wurtzite indium arsenide (P63mc, hexagonal) | PET-OMat-S+D3(BJ) (machine-learned potential) | average volume per atom 29 Å³ per atom [experiment: InAs (F-43m): volume 27.79 Å³/atom (diffraction)]
orthorhombic GeBi2S2Te2 (Imm2, orthorhombic) | PBE | average volume per atom 34 Å³ per atom
trigonal In4GaAl3N8 (P3m1, trigonal) | PBEsol | average volume per atom 13 Å³ per atom
TaVO5 (Pmn21), +1.5% biaxial strain in the (100) plane | PET-OMat-S (machine-learned potential) | average volume per atom 14 Å³ per atom [experiment: unstrained TaVO5 (Pnma): volume 16.19 Å³/atom (diffraction)]